formula & symmetry & system & theory & remark & result & experiment \\
\hline
Ba3ZrTi2O9 & Pmm2 & +2% uniaxial strain along [001] & rigid-ion Morse (force field) & doubtful & V/N 14 Å³ per atom & - \\
CoPt$_2$NiGe$_4$ & Pm & - & DFT (LDA) & doubtful: it includes the strain energy of another functional's geometry & E$_f$ -0.4 eV/atom & - \\
Au$_3$Ag$_2$Sn & C2/m & - & DFT-PBEsol & - & a-axis length 8.994 angstrom; cell length b 4.873 angstrom; lattice parameter c 5.739 angstrom; density ρ 14.32 g/cm3; average distance from each atom to its closest neighbor 2.830 angstrom; lattice angle β of the conventional cell 121.4 degrees & - \\
ilmenite-type MnNiO$_3$ & - & (11$\bar{2}$0) biaxial strain, ε = -1.6% & PBE+U & - & electron effective mass 2.69 m_0 & - \\
AlN & Fm$\bar{3}$m & - & PET-OMAD-S (machine-learned potential) & - & B$_0$ 252 GPa & bulk modulus = 304 GPa (shock compression equation of state) \\
β-Si$_3$N$_4$ & - & uniaxial strain ∥ [0001]: -0.5% & GFN1-xTB (tight binding) & - & m$_h$* (harmonic average over directions) 1.712 m_0; energy relative to the unstrained structure 0.288 meV atom⁻¹; uniaxial stress σ (positive in tension) -1.632 GPa & - \\
Sr$_2$ZrRuO$_6$ & I4/m & uniaxial strain ∥ [100]: +1.5% & DFT-PBE & - & V/N 13 Å³ per atom & - \\
WNb$_5$ & P2/m & - & MACE-MPA-0 (machine-learned potential) & - & B$_0$ 200 GPa & - \\
Sn$_2$SiGe$_3$ & P3m1 & - & DFT-r2SCAN & - & a-axis length 4.185 angstrom; lattice parameter c 20.75 angstrom; density ρ 5.101 g/cm3; average distance from each atom to its closest neighbor 2.540 angstrom & - \\
KTaO3 & Pm-3m & -2.4% biaxial strain in the (001) plane & PET-OMat-S (machine-learned potential) & - & energy relative to the unstrained structure 23.24 meV atom⁻¹; average in-plane normal stress (+ tensile, − compressive) -12.63 GPa & - \\
Li$_3$Ni$_3$AgO$_8$ & R$\bar{3}$m & (0001) biaxial strain, ε = +2% & DFT-PBEsol & - & a-axis length 5.958 angstrom; lattice parameter c 13.96 angstrom; density ρ 5.026 g/cm3; average distance from each atom to its closest neighbor 1.963 angstrom; shortest Ni–X distance (X in the first shell) 1.892 angstrom; longest Ni–X distance (X = first-shell neighbor) 2.092 angstrom & - \\
GaAlAs$_2$ & P3m1 & constrained to the GaAlP$_2$ lattice & DFT-PBEsol & - & calculated minimum direct band gap 1.474 eV & - \\